{"compound": "BaFCl", "space_group": "P4/nmm", "measured": "volume 23.25 Å³/atom (diffraction)", "method": "PBEsol", "cell volume per atom [A^3/atom]": 22}